| Crystal | Space group | Method | Remark | B0 [GPa] | experiment |
|---|---|---|---|---|---|
| AlSc5GaN7 | Cm, #8 | PET-OMat-S+D3(BJ) (machine-learned potential) | - | 209 | - |
| Ti2SiN | R-3m | PET-OMat-S (machine-learned potential) | - | 164 | - |
| monoclinic Ag2Te | - | LDA | - | 79 | bulk modulus = 66.48 GPa (monoclinic beta-Ag2Te, powder, 300 K, high-pressure XRD) |
| rock-salt CrN | - | PET-OMat-S (machine-learned potential) | not the ground state | 201 | bulk modulus = 257 GPa (powder, 300 K, synchrotron X-ray diffraction in a large-volume press) |
| HfMoTi2O8 | P2 | PET-OMat-S (machine-learned potential) | - | 176 | - |
| face-centered cubic Ru | - | GFN1-xTB (tight binding) | - | 215 | Ru (phase not stated): bulk modulus = 314.7 GPa (single crystal, 73 K, Reuss value from single-crystal elastic constants) |
| HfZr2TaMo2 | Imm2 | SevenNet-l3i5 (machine-learned potential) | - | 167 | - |
| LuIn3 | Pm-3m, #221 | PBE | - | 54 | - |